Computed values

| crystal | symmetry | functional | remark | result | experimental value |
|---|---|---|---|---|---|
| CdWCl6 | No. 187 | HSE | - | theoretical direct gap Eg^dir 1.81 eV | - |
| CsMn2O3 | No. 20 | r2SCAN+U | - | theoretical direct gap Eg^dir 0.97 eV | - |
| CoSbTe | No. 198 | r²SCAN | - | theoretical direct gap Eg^dir 0.57 eV | - |
| PbPdF6 | R-3 | HSE | - | theoretical direct gap Eg^dir 2.80 eV; density 5.44 g/cc; E_hull (compound itself excluded from the hull) 55 meV/atom | - |
| MgCN2 | No. 119 | r²SCAN | - | theoretical direct gap Eg^dir 4.61 eV | - |
| Pb2PdCl6 | No. 14 | HSE06+D3 | - | theoretical direct gap Eg^dir 3.10 eV; density 5.43 g/cc; E_hull (compound itself excluded from the hull) 2 meV/atom | - |
| Tl3BrF2 | No. 63 | HSEsol | - | theoretical direct gap Eg^dir 3.94 eV; density 7.06 g/cc; E_hull (compound itself excluded from the hull) 18 meV/atom | - |
| HgCdS2 | P3m1 | HSE | - | theoretical direct gap Eg^dir 1.15 eV | - |
| Li2CuP | No. 216 | HSE | - | theoretical direct gap Eg^dir 2.39 eV | - |
| CaReO3 | R-3 | r²SCAN | - | theoretical direct gap Eg^dir 1.88 eV | - |
| TeO3 | No. 62 | HSE | - | theoretical direct gap Eg^dir 2.88 eV | - |
| MnP2O5F2 | C2 | r2SCAN+U | - | theoretical direct gap Eg^dir 4.34 eV | - |
| HfSiPS2 | No. 164 | HSE | - | theoretical direct gap Eg^dir 1.85 eV | - |
| CsBr2F | No. 123 | HSE | - | theoretical direct gap Eg^dir 3.16 eV | - |
| Li3TaS4 | I-42m | r2SCANh | - | theoretical direct gap Eg^dir 3.05 eV; density 3.30 g/cc | - |
| RbNaCrO4 | No. 143 | r²SCAN | - | theoretical direct gap Eg^dir 3.32 eV | - |
| Bi2O2Se | No. 147 | HSE | - | theoretical direct gap Eg^dir 2.39 eV | - |
| Sr2SiS4 | No. 62 | r2SCANh | - | theoretical direct gap Eg^dir 4.12 eV; density 2.80 g/cc; E_hull (compound itself excluded from the hull) 23 meV/atom | Sr2SiS4 (P21/m): optical gap 4.35 eV (roughly, the onset of absorption, at an unstated temperature, by diffuse reflectance, on a powder); Sr2SiS4 (monoclinic, P21/m): density 3.18 g/cm³ (direct density measurement) |
| spinel Y2ZnS4 | - | HSE | - | theoretical direct gap Eg^dir 1.67 eV; density 3.72 g/cc; E_hull (compound itself excluded from the hull) 56 meV/atom | - |
| TlCdI3 | No. 62 | HSEsol | - | theoretical direct gap Eg^dir 2.92 eV; theoretical Eg^SOC 2.55 eV; density 6.50 g/cc; E_hull (compound itself excluded from the hull) 3 meV/atom | - |
| NaCl3 | No. 166 | HSE | - | theoretical direct gap Eg^dir 3.70 eV | - |
| TlHgF3 | No. 63 | HSE | - | theoretical direct gap Eg^dir 3.32 eV; density 8.24 g/cc; E_hull (compound itself excluded from the hull) 35 meV/atom | - |
| cubic double perovskite Sr2CrMoO6 | - | HSE | - | theoretical direct gap Eg^dir 1.15 eV; density 5.82 g/cc | - |
| LaPrFe2O6 | No. 26 | r2SCAN+U | 4f levels left out | theoretical direct gap Eg^dir 2.70 eV | - |
| SbO2F | No. 9 | r2SCANh | - | theoretical direct gap Eg^dir 3.21 eV; theoretical Eg^SOC 3.16 eV; density 5.78 g/cc | - |
| Rb3ScBr6 | No. 14 | GGA-PBE | - | theoretical direct gap Eg^dir 3.40 eV | - |
| PtTe2Br6 | No. 2 | HSE | - | theoretical direct gap Eg^dir 2.20 eV | - |
| LuOBr | No. 129 | HSE | - | theoretical direct gap Eg^dir 5.56 eV | - |
| fergusonite LuNbO4 | - | r²SCAN | - | theoretical direct gap Eg^dir 4.18 eV | - |
| Ra2CdAs2 | No. 62 | HSE | - | theoretical direct gap Eg^dir 0.66 eV | - |
| RbMnPdBr5 | P21/m | r2SCAN+U+rVV10 | - | theoretical direct gap Eg^dir 1.12 eV | - |
| hexagonal La2O2S | No. 164 | HSE | - | theoretical direct gap Eg^dir 4.42 eV | - |